Calculated properties

Cu<sub>2</sub>MnSiSe<sub>4</sub> in I-42m, (001)-plane biaxial strain: +1.6%; HSE06; largest single-site spin moment (m<sub>max</sub>) 4.585 μB; energy difference ΔE with respect to the unstrained lattice 2.747 meV atom⁻¹; mean in-plane stress (negative in compression) 1.214 GPa
MgVO<sub>2</sub> in C2/m, under uniaxial strain of -1% in the [100] direction; WC; largest single-site spin moment (m<sub>max</sub>) 1.909 μB
NdHI<sub>2</sub> in P6<sub>3</sub>/mmc; r2SCANh; largest single-site spin moment (m<sub>max</sub>) 2.939 μB
CoPtF6 in R-3, -0.8% biaxial strain in the (10-10) plane; r2SCAN+rVV10; largest single-site spin moment (m<sub>max</sub>) 2.698 μB
ordered Zr<sub>0.5</sub>Ti<sub>0.5</sub>VO<sub>4</sub> in P1; HISS; largest single-site spin moment (m<sub>max</sub>) 0.837 μB
CrNiO<sub>3</sub> in R-3; HSE06; largest single-site spin moment (m<sub>max</sub>) 1.709 μB
ilmenite nickel titanium trioxide, under uniaxial strain of +4.5% in the [1-100] direction; HSE06 (remark: not the ground state); largest single-site spin moment (m<sub>max</sub>) 1.741 μB; energy difference ΔE with respect to the unstrained lattice 15.40 meV atom⁻¹; uniaxial stress (tension positive) 10.87 GPa [experiment: unstrained NiTiO3 (R-3): ordered moment = 2.25 μB (powder, for Ni, neutron diffraction)]
Sr2IrNiO6 in Fm-3m; rMGGAC; largest single-site spin moment (m<sub>max</sub>) 1.809 μB
wolframite-type nickel(II) molybdate, under uniaxial strain of -1.2% in the [100] direction; HSE06 (remark: not the ground state); largest single-site spin moment (m<sub>max</sub>) 1.744 μB; energy difference ΔE with respect to the unstrained lattice 0.809 meV atom⁻¹; uniaxial stress (tension positive) -2.027 GPa [experiment: unstrained NiMoO4 (C2/m): ordered moment = 1.45 μB (for Ni, 1.5 K, neutron powder diffraction)]
Rb2V2BrCl5 in Amm2; LDA (remark: not the ground state; doubtful); largest single-site spin moment (m<sub>max</sub>) 2.021 μB
CrAlCl<sub>6</sub> in R-3; PBEsol+U+SOC; largest single-site spin moment (m<sub>max</sub>) 3.124 μB; maximum on-site orbital magnetic moment (absolute value) 0.028 μB
SrMoF<sub>6</sub> in I4/m; r2SCAN; largest single-site spin moment (m<sub>max</sub>) 1.277 μB
Li<sub>2</sub>CrOBr<sub>5</sub> in Cm; HSE06; largest single-site spin moment (m<sub>max</sub>) 1.009 μB
MoVSe<sub>4</sub> in P-6m2; rMS-RPBEl; largest single-site spin moment (m<sub>max</sub>) 1.082 μB
La<sub>2</sub>MnO<sub>4</sub> in I4/mmm; EV93; largest single-site spin moment (m<sub>max</sub>) 2.798 μB
PbInFeF<sub>6</sub> in P3m1; PBE0; largest single-site spin moment (m<sub>max</sub>) 4.225 μB
Y<sub>3</sub>MoO<sub>6</sub> in R-3; PBEsol; largest single-site spin moment (m<sub>max</sub>) 1.861 μB
Li2CrOF5 in Cm; vdW-DF2; largest single-site spin moment (m<sub>max</sub>) 1.043 μB
NiZrO<sub>3</sub> in R-3, (10-10)-plane biaxial strain: +1%; r2SCAN; largest single-site spin moment (m<sub>max</sub>) 1.690 μB; energy difference ΔE with respect to the unstrained lattice 1.676 meV atom⁻¹; mean in-plane stress (negative in compression) 2.353 GPa
Ba2IrNiO6 in Fm-3m; HSE06; largest single-site spin moment (m<sub>max</sub>) 1.791 μB
Ba<sub>2</sub>MnTeO<sub>6</sub> in Fm-3m, (001)-plane biaxial strain: -1.5%; HSE06 (remark: not the ground state); largest single-site spin moment (m<sub>max</sub>) 4.393 μB; energy difference ΔE with respect to the unstrained lattice 4.029 meV atom⁻¹; mean in-plane stress (negative in compression) -3.206 GPa [experiment: unstrained Ba2MnTeO6 (Fm-3m): ordered moment = 4.34 μB (for Mn, 2.1 K, neutron powder diffraction)]
FrRuCl6 in R-3; PBEsol+SOC (remark: not the ground state); largest single-site spin moment (m<sub>max</sub>) 1.800 μB; maximum on-site orbital magnetic moment (absolute value) 0.010 μB
VSi<sub>2</sub>I<sub>6</sub> in C2/m; LC-ωPBE; largest single-site spin moment (m<sub>max</sub>) 2.815 μB
Ti<sub>2</sub>Cu<sub>3</sub>Ga in R-3m; r2SCAN (remark: doubtful); largest single-site spin moment (m<sub>max</sub>) 1.206 μB
PbRuTeO<sub>6</sub> in P312, at a pressure of 5 GPa; LDA; largest single-site spin moment (m<sub>max</sub>) 1.027 μB
Ca<sub>2</sub>ZrMnO<sub>6</sub> in Fm-3m, in the unit cell of Sr<sub>2</sub>ZrMnO<sub>6</sub>; r2SCAN; largest single-site spin moment (m<sub>max</sub>) 2.608 μB
CuNiO<sub>2</sub> in C2/m, (001)-plane biaxial strain: +1%; HSE06 (remark: doubtful); largest single-site spin moment (m<sub>max</sub>) 1.667 μB
CsNdS<sub>2</sub> in P6<sub>3</sub>/mmc, (0001)-plane biaxial strain: +3%; r2SCAN; largest single-site spin moment (m<sub>max</sub>) 3.028 μB; energy difference ΔE with respect to the unstrained lattice 14.05 meV atom⁻¹; mean in-plane stress (negative in compression) 2.325 GPa
VTaO<sub>4</sub> in I4<sub>1</sub>md; HSE06; largest single-site spin moment (m<sub>max</sub>) 1.655 μB
NiPtBr<sub>6</sub> in R-3; SOGGA (remark: not the ground state); largest single-site spin moment (m<sub>max</sub>) 1.141 μB
VCr<sub>3</sub>SeS<sub>5</sub> in P1; HSE06 (remark: not the ground state); largest single-site spin moment (m<sub>max</sub>) 3.107 μB
KErS<sub>2</sub> in R-3m; r2SCAN (remark: not the ground state); largest single-site spin moment (m<sub>max</sub>) 2.915 μB